{"formula": "SrCuZnSi2", "sg": "#119", "xc": "DFT (r2SCAN)", "volume [Å³/atom]": 18.0}
{"formula": "VRh4Pt4", "sg": "#139", "xc": "DFT (r2SCAN)", "volume [Å³/atom]": 14.3}
{"formula": "HfPd14Zn", "sg": "#123", "xc": "DFT (r2SCAN)", "volume [Å³/atom]": 15.1}
{"formula": "Nd3UO6Cl3", "sg": "#176", "xc": "DFT (r2SCAN)", "volume [Å³/atom]": 16.4}
{"formula": "LaRhAg", "sg": "#51", "xc": "DFT (r2SCAN)", "volume [Å³/atom]": 23.6}
{"formula": "Ba6RhAg2", "sg": "#14", "xc": "DFT (r2SCAN)", "volume [Å³/atom]": 44.8}
{"formula": "12H-Na2Ba6Ru2V2O17", "experiment": "volume = 15.14 Å³/atom (diffraction)", "xc": "DFT (r2SCAN)", "volume [Å³/atom]": 15.2}
{"formula": "Ca2Ni3PdSn4", "sg": "#115", "xc": "DFT (r2SCAN)", "volume [Å³/atom]": 20.3}
{"formula": "C12H8Cl2CoN4S2", "sg": "#2", "xc": "r2SCAN+rVV10", "volume [Å³/atom]": 12.4}
{"formula": "Sr5La5CuNi4O20", "sg": "#1", "xc": "r2SCAN+U", "volume [Å³/atom]": 13.1}
{"formula": "Y3NiGa3Ge2", "sg": "#189", "xc": "DFT (r2SCAN)", "volume [Å³/atom]": 19.2}
{"formula": "GdFeTeO6", "sg": "#163", "xc": "r2SCAN+U", "volume [Å³/atom]": 12.8}
{"formula": "YCoIr2Ga4", "sg": "R-3m", "xc": "DFT (r2SCAN)", "volume [Å³/atom]": 16.0}
{"formula": "C5H9ErN2O8", "sg": "#20", "experiment": "volume = 10.30 Å³/atom (296 K, diffraction)", "xc": "r2SCAN+rVV10", "volume [Å³/atom]": 10.0}
{"formula": "CsAg3Ca4F12", "sg": "Im-3", "xc": "DFT (r2SCAN)", "volume [Å³/atom]": 16.0}
{"formula": "Zr4Fe2In5", "sg": "#10", "xc": "DFT (r2SCAN)", "volume [Å³/atom]": 20.6}
{"formula": "Na2Sr7Al6F34", "sg": "C2/m", "experiment": "volume = 12.63 Å³/atom (diffraction)", "xc": "DFT (r2SCAN)", "volume [Å³/atom]": 12.6}
{"formula": "Ca5InAl2", "sg": "#140", "xc": "DFT (r2SCAN)", "volume [Å³/atom]": 31.7}
{"formula": "FePt3", "sg": "C2/m", "experiment": "FePt3 (Pm-3m): volume = 14.42 Å³/atom (diffraction)", "xc": "DFT (r2SCAN)", "volume [Å³/atom]": 14.7}
{"formula": "Ba2Ca3Ag2", "sg": "C2/m", "xc": "DFT (r2SCAN)", "volume [Å³/atom]": 38.8}
{"formula": "CeNi3In6", "sg": "#59", "xc": "DFT (r2SCAN)", "volume [Å³/atom]": 19.9}
{"formula": "Ca3RhAs2", "sg": "#62", "xc": "DFT (r2SCAN)", "volume [Å³/atom]": 23.8}
{"formula": "Ca2Ir3Ge5", "sg": "Ibam", "xc": "DFT (r2SCAN)", "volume [Å³/atom]": 18.1}
{"formula": "SiS2 (silicon disulfide)", "sg": "#33", "experiment": "SiS2 (I-42d): volume = 21.34 Å³/atom (diffraction)", "xc": "DFT (r2SCAN)", "volume [Å³/atom]": 22.1}